crystal, space group, system, theory, remark, result, experimental value
orthorhombic Ti₂ZrPb₃O₉, "Cmm2, #35", -, DFT-PBEsol, -, mh* (harmonic average over directions) 0.509 m_0, -
MnCo7, P4/mmm, +1.2% biaxial strain in the (001) plane, PET-OMat-S (machine-learned potential), -, energy difference ΔE with respect to the unstrained lattice 1.780 meV/atom; half-trace of the in-plane stress tensor (compression negative) 2.110 GPa, -
tetragonal Bi₂GaIn, "P4/mmm, #123", +3% biaxial strain in the (001) plane, DFT (LDA), -, V/N 27.0 A^3/atom, -
orthorhombic In₃Mg, "Cmmm, #65", -, SevenNet-0 (machine-learned potential), doubtful: it relaxed to a cell whose proportions differ from the given one's by over 8%, G_Hill 2.56 GPa; modulus of elasticity (Hill average) 7.50 GPa; Poisson's ratio (Hill) 0.467; longitudinal sound speed in the polycrystalline material 2.645 km/s; polycrystalline shear wave velocity 0.655 km/s; Debye temperature (elastic) 75.49 K, -
hexagonal PtSrAs, "P6₃/mmc, #194", -, WC, -, calculated band gap Eg 0.00 eV, "band gap = 0 eV (a metal, no gap)"
trigonal AlIn₂N₃, "P3̄m1, #164", at 8 GPa, DFT-PBE, doubtful, mh* (harmonic average over directions) 0.680 m_0, -
rock-salt InN, -, -0.75% biaxial strain in the (001) plane, RPBE, without LO-TO splitting, highest-frequency Γ mode without LO–TO splitting 268 cm-1, "InN (F-43m): highest zone-centre phonon = 457 cm⁻¹ (film, Raman scattering)"
orthorhombic CoFe₃, "Imm2, #44", -, DFT-PBEsol, doubtful, mass density 9.585 g/cm3; mean distance to the closest neighbouring atom 2.373 Å; a 2.426 Å; unit-cell parameter b 7.697 Å; c-axis lattice parameter 4.203 Å; average distance from the Fe site to its 12 nearest neighbors 2.403 Å, -
chalcopyrite InLiSe₂, "I4̄2d, #122", -, DFT-PBE, -, V/N 27.1 A^3/atom, -
NbVC, P3m1, -, DFT-PBE, -, a 3.027 Å; c-axis lattice parameter 4.761 Å; mass density 6.851 g/cm3; mean distance to the closest neighbouring atom 2.095 Å, -
Co2NF, P-4m2, at 5 GPa, DFT (LDA), -, average DOS within approximately ±0.2 eV of the Fermi level 0.443 states/eV per atom; mean Fermi velocity ⟨vF⟩ 1.932 10⁵ m/s, -
Li2GeTeO6, R3, -0.5% biaxial strain in the (11-20) plane, PBE+D3(BJ), doubtful, mh* (harmonic average over directions) 2.022 m_0, -